Simulation summary

Q: What does HSE06 give for ordered CoGa0.8Al0.2 in P4/mmm (-0.75% [110] uniaxial strain)?
A: The cell volume per atom is 11.3 Å³ per atom.

Q: What does PBEsol give for MoPt3Cu2 in P4/mmm (-0.5% biaxial strain in the (001) plane)?
A: The cell volume per atom is 13.7 Å³ per atom.

Task: estimate the LDA result for BeCdPb2S4 in P3m1 (constrained to the Pb2CdBeSe4 lattice).
Answer: calculated smallest direct gap 1.104 eV

Q: What does PET-OMat-S (machine-learned potential) give for NpPt in Cmcm (+2% biaxial strain in the (001) plane) (remark: without LO-TO splitting)?
A: The highest optical phonon frequency at Γ is 120 1/cm.

Q: What does HSE06 give for As2Si2TaV in P4mm?
A: The cell volume per atom is 15.0 Å³ per atom.

Q: What does HSE06+D3(BJ) give for Ga2STe2 in C2/m ([001]–[010] shear strain: +2.4%)?
A: The calculated band-gap energy is 1.60 eV.

Task: estimate the SevenNet-0 (machine-learned potential) result for AuRhS2 in P63/mmc.
Answer: frequency of the lowest Γ-point optical mode (negative values denote imaginary frequencies) 26.16 1/cm

Q: What does HSE06+D3(BJ) give for C27H22N2O in P-1 (pressurized to 1 GPa)?
A: The average electron effective mass is 2.11 m_e.

Task: estimate the HSE06 result for Ge3S4Te2 in P-3m1.
Answer: calculated band-gap energy 0.00 eV

Task: estimate the r²SCAN result for RhRuTi6 in I4/mmm.
Answer: DOS near EF (about ±0.2 eV) 1.171 states/eV per atom, Hill shear modulus 69.67 GPa, E_Hill 181.2 GPa, C11 232.9 GPa, C12 133.9 GPa and C13 108.2 GPa

Task: estimate the PBEsol result for LuAgS2 in I41md (at 6 GPa).
Answer: cell volume per atom 18.8 Å³ per atom

Task: estimate the HISS result for C8H9NOS in P-1 (pressurized to 4.5 GPa) (remark: doubtful).
Answer: average electron effective mass 2.10 m_e

Task: estimate the LDA result for Fe10Ga5Si in Immm.
Answer: DOS near EF (about ±0.4 eV) 1.066 states/eV per atom, spin polarization around the Fermi energy -39.69 % and largest atomic spin magnetic moment 2.427 μ_B

Q: What does r2SCAN+rVV10 give for PdSe3Sn in C2/m?
A: The formation energy is -0.37 eV atom⁻¹.

Task: estimate the RPA@r2SCAN result for BaSrCrNbO6 in F-43m (spins ferromagnetic).
Answer: formation energy -3.01 eV atom⁻¹

Q: What does r²SCAN give for Na4Ga4As3P in P1?
A: The density is 3.821 g/cm^3, the avg. NN distance rNN is 2.627 angstrom, the cell length a is 5.243 angstrom, the b is 7.681 angstrom, the unit cell dimension c is 8.195 angstrom and the average Ga-site bond length (4 nearest neighbors) is 2.521 angstrom.

Task: estimate the SevenNet-0 (machine-learned potential) result for CdGeK2 in Cmcm.
Answer: formation energy -0.15 eV atom⁻¹

Q: What does r²SCAN give for CsGeO6Cl in P312 (+1.6% uniaxial strain along [11-20], other dimensions held)?
A: The E_strain is 1.876 meV/atom and the uniaxial stress (tension positive) is 2.991 GPa.

Q: What does HSE06 give for tetragonal O3SnSr (+3% equibiaxial strain in (001), other strain components zero)?
A: The average electron effective mass is 0.26 m_e.

Q: What does WC give for ZrFe4Al8 in I4/mmm (at 5 GPa)?
A: The DOS near EF (about ±0.4 eV) is 0.544 states/eV per atom, the spin polarization around the Fermi energy is -15.21 % and the largest atomic spin magnetic moment is 1.238 μ_B.

Q: What does r²SCAN give for Ba2O6SnTi in P4/mmm (relaxed from P4/mmm)?
A: The cell volume per atom is 13.5 Å³ per atom.

Task: estimate the r²SCAN result for Co4FeRe3 in I4/mmm (remark: doubtful).
Answer: DOS near EF (about ±0.4 eV) 0.860 states/eV per atom and largest atomic spin magnetic moment 2.607 μ_B

Experiment gives CrB2 (P6/mmm) a volume of 7.82 Å³/atom (diffraction).
Q: What does PBEsol give for AlB2-type CrB2 in P6/mmm?
A: The cell volume per atom is 7.4 Å³ per atom.

Q: What does PBEsol+DMFT give for S2Te4V3 in P3m1?
A: The maximum long-time d-shell magnetic moment in the paramagnetic phase is 0.746 μ_B, the maximum equal-time d-shell moment is 2.008 μ_B and the quasiparticle mass renormalisation is 1.594.

Task: estimate the r²SCAN result for K2RuI6 in Fm-3m.
Answer: net magnetic moment μ 0.22 μ_B/atom

Task: estimate the AM05 result for Ge2NiV2 in C2/m (remark: doubtful: the average over energy may be far from the value at the Fermi level itself, and can even change the other way).
Answer: DOS near EF (about ±0.2 eV) 0.747 states/eV per atom

Task: estimate the MACE-MPA-0 (machine-learned potential) result for Al2CaS4 in I422 (remark: without LO-TO splitting).
Answer: highest optical phonon frequency at Γ 497 1/cm

Task: estimate the PBEsol+SOC result for Al2MnO6Ti in R3 (biaxial ε∥ = -1%, (0001) plane) (remark: not the ground state).
Answer: net magnetic moment μ 0.50 μ_B/atom

Q: What does PBEsol give for Ba3GaAlSn2 in Imm2 (remark: without LO-TO splitting)?
A: The highest optical phonon frequency at Γ is 323 1/cm.

Task: estimate the r²SCAN result for A15 SiV3 (uniaxial strain ∥ [110]: +1%, transverse dimensions constant).
Answer: DOS near EF (about ±0.2 eV) 1.433 states/eV per atom, E_strain 0.915 meV/atom and uniaxial stress (tension positive) 2.736 GPa

Q: What does N12 give for Al3Nb2Zn in R-3m?
A: The formation energy is -0.35 eV atom⁻¹.

Q: What does PBEsol give for Br6FeNaRb2 in Fm-3m (remark: not the ground state)?
A: The cell volume per atom is 30.8 Å³ per atom.